First-principles data

Calculations on F6 Mo1 Sb1 (space group R-3) with TM yield a highest spin magnetic moment among all atomic sites of 2.539 μB.
Calculations on Cu2SiO4 (space group I-42d) (+1.6% biaxial strain in the (001) plane) with HSE06 yield a highest spin magnetic moment among all atomic sites of 0.804 μB, a strain energy Es of 3.323 meV atom⁻¹ and an average in-plane stress (tensile positive) of 2.994 GPa.
With HSE06, we obtain for F1 O1 Pr1 (space group P4/nmm) a highest spin magnetic moment among all atomic sites of 1.903 μB.
With r2SCAN+rVV10, we obtain for Ac1 Cu1 O6 Te1 (space group P312) (shear strain of +1.2% between the [11-20] and [0001] directions) a highest spin magnetic moment among all atomic sites of 1.035 μB, a strain energy Es of 0.381 meV atom⁻¹ and a σ_shear of 0.745 GPa.
Calculations on VSe (vanadium monoselenide) (space group P63/mmc) with SCAN (remark: not the ground state) yield a highest spin magnetic moment among all atomic sites of 2.650 μB.
Calculations on Hf1 Mn2 S6 (space group P-3m1) with LDA yield a highest spin magnetic moment among all atomic sites of 2.873 μB.
With PBEsol+U, we obtain for Gd1 O2 Sc1 (space group R-3m) (under an applied pressure of 12 GPa) a highest spin magnetic moment among all atomic sites of 6.847 μB.
With OFR2, we obtain for F6 In2 Mn1 Zn1 (space group Fm-3m) (-2% (110) biaxial strain) a highest spin magnetic moment among all atomic sites of 4.559 μB.
Calculations on Na1 O2 Tb1 (space group I41/amd) with LDA+U yield a highest spin magnetic moment among all atomic sites of 5.875 μB.
Calculations on Mg3 Mn3 Se4 Te2 (space group P3m1) (+1% (0001) biaxial strain) with v2-sregTM (remark: not the ground state) yield a highest spin magnetic moment among all atomic sites of 4.420 μB.
With HLE17, we obtain for Cs2 F5 Mo1 (space group P4/mmm) (+1.5% (001) biaxial strain) (remark: not the ground state) a highest spin magnetic moment among all atomic sites of 2.665 μB.
With PBEsol, we obtain for CaReF6 (space group R-3m) (on the lattice of SrReF6) a highest spin magnetic moment among all atomic sites of 1.735 μB.
With TASK, we obtain for CdHgMn2Te4 (space group P3m1) (on the lattice of CdHgZn2Te4) a highest spin magnetic moment among all atomic sites of 4.556 μB.
Calculations on NiCN2 (space group R-3m) with GAM yield a highest spin magnetic moment among all atomic sites of 1.290 μB.
Calculations on Hf1 Se4 V2 (space group Imma) with HSE06 yield a highest spin magnetic moment among all atomic sites of 2.552 μB.
Calculations on Ba2FeCd (space group R3m) with LDA yield a highest spin magnetic moment among all atomic sites of 2.557 μB.
With r²SCAN, we obtain for NiWO4 (nickel(II) tungstate) (space group P2/c) (-0.75% (010) biaxial strain) (remark: not the ground state) a highest spin magnetic moment among all atomic sites of 1.672 μB, a strain energy Es of 1.119 meV atom⁻¹ and an average in-plane stress (tensile positive) of -2.271 GPa. When unstrained NiWO4 (P2/c) is measured, the ordered moment is 2.25 μB (single crystal, for Ni, single-crystal neutron diffraction).
With PBEsol+SOC, we obtain for Ba1 Co1 O1 S1 (space group P21/m) a highest spin magnetic moment among all atomic sites of 2.013 μB and a largest orbital moment magnitude on any atom of 0.188 μB. As measured, Ba1 Co1 O1 S1 (orthorhombic, BaZnSO type, Cmcm) has an ordered moment of 2.75 μB (for Co, neutron powder diffraction).
With HSE06, we obtain for F6 In1 Ni1 (space group R-3) (-1.5% [0001] uniaxial strain) (remark: doubtful: the run may have ended in a false, metastable or unconverged electronic or spin state) a highest spin magnetic moment among all atomic sites of 0.909 μB.
With r2SCAN+D3(BJ), we obtain for Cu1 F6 O2 (space group P-1) (under an applied pressure of 1 GPa) a highest spin magnetic moment among all atomic sites of 0.321 μB.
Calculations on C2 Cu1 N2 O2 (space group P-1) with HISS (remark: not the ground state) yield a highest spin magnetic moment among all atomic sites of 0.798 μB.
With PBEsol+SOC, we obtain for rhombohedral BFO (-1.5% [0001] uniaxial strain) a highest spin magnetic moment among all atomic sites of 3.631 μB and a largest orbital moment magnitude on any atom of 0.025 μB. In experiments on unstrained BiFeO3 (R3c), the ordered moment is 3.75 μB (for Fe).
With LDA, we obtain for Bi2 Ce1 Li3 (space group P-3m1) a highest spin magnetic moment among all atomic sites of 0.911 μB.
Calculations on Fe1 Ga2 Te4 (space group P-42m) (-3.6% [001] uniaxial strain, lateral dimensions fixed) with r²SCAN (remark: not the ground state) yield a highest spin magnetic moment among all atomic sites of 3.378 μB.